Calculated properties

At the HSE level, Si2H2Cl4 (#14) shows a calculated smallest direct gap of 5.787 eV.
According to r²SCAN, rhombohedral perovskite LaCuO3 ((0001) biaxial strain, ε = -0.5%) has a strain normal to the (0001) plane of 0.431 %.
At the r²SCAN level, AlAgF6 (#148) (-3% axial strain in the [0001] direction) (remark: doubtful: the average over energy may be far from the value at the Fermi level itself, and can even change the other way) shows a density of states within about 0.2 eV of the Fermi level of 1.334 states/eV per atom.
At the HSE level, HgInGa4Se8 (#111) (+1% (001) biaxial strain, out-of-plane dimension fixed) shows a calculated band gap of 0.00 eV.
According to TPSS, K3In2Br5 (#139) (remark: doubtful: it includes the strain energy of another functional's geometry) has a formation energy of -1.38 eV per atom.
According to HSE, Cs5AuO2Te (#123) has a lattice constant a of 6.001 Å, a lattice constant c of 9.850 Å, a density of 4.780 g/cm³ and a mean distance to the nearest neighbour of 2.776 Å.
At the r²SCAN level, LaZnAl2Sn (#107) shows a volume of 22.0 Å³ per atom.
According to MACE-MPA-0 (machine-learned potential), Ag5PdAl (#1) (P = 12 GPa) has a volume of 15.5 Å³ per atom.
According to HSE, NaLiWO4 (#82) has a density of 4.008 g/cm³, a mean distance to the nearest neighbour of 1.894 Å, a lattice constant a of 5.249 Å, a lattice constant c of 8.355 Å and a mean distance from the W site to its 4 nearest neighbours of 1.780 Å.
According to HISS, MgCrRh4Ga2 (#123) has a volume of 13.6 Å³ per atom.
At the PBEsol+SOC level, ScTi2FeO6 (#146) shows a magnetic moment of 0.30 μB per atom.
According to r²SCAN, Ta8In (I4/mmm) has a density of 15.65 g/cm³, a mean distance to the nearest neighbour of 2.837 Å, a lattice constant a of 9.861 Å, a lattice constant c of 3.410 Å and a mean distance from the In site to its 14 nearest neighbours of 3.107 Å.
According to HLE17, MnFe8Pt (#65) has a magnetic moment of 2.56 μB per atom.
According to r²SCAN, copper indium selenide (CuInSe2) (#160) has a density of states within about 0.4 eV of the Fermi level of 0.127 states/eV per atom and an energy relative to the P-4m2 order of 54.86 meV/atom.
At the LDA level, Sn3O4 (P21/c) shows a shear modulus (Hill average) of 30.19 GPa, a Young's modulus (Hill average) of 74.15 GPa and a Poisson's ratio (Hill average) of 0.228.
At the HSE level, CoPd3 (I4/mmm) shows a density of states within about 0.2 eV of the Fermi level of 0.425 states/eV per atom, a spin polarisation near the Fermi level of -46.89 % and a largest spin moment on one atom of 2.623 μB. Measurements on CoPd3 (alloy, Fm-3m) find an ordered moment of 2 μB (for Co, neutron diffuse scattering).
At the MS0 level, In4AlN3Sb2 (#44) (remark: doubtful: it includes the strain energy of another functional's geometry) shows a formation energy of 0.02 eV per atom.
According to HSE, NbPd7 (Fm-3m) (at 3 GPa) has a density of states within about 0.2 eV of the Fermi level of 0.367 states/eV per atom.
At the rev-vdW-DF2 level, Re2SnS6 (#156) shows a volume of 19.4 Å³ per atom.
According to PET-OMat-S (machine-learned potential), CuPd3Au2Sn8 (#6) has a formation energy of -0.30 eV per atom.
According to WC, Ca2ZnO3 (#164) has an electron effective mass of 0.38 electron masses.
At the r²SCAN+D3(BJ) level, Hf2SnSSe5 (#8) shows a volume of 25.4 Å³ per atom.
At the GFN1-xTB (tight binding) level, In6GaAlN8 (P3m1) (remark: without LO-TO splitting) shows a highest zone-center phonon of 490 cm⁻¹.
According to HSE, SiN2 (Pa-3) (-1.2% biaxial strain in the (001) plane) has a volume of 7.1 Å³ per atom.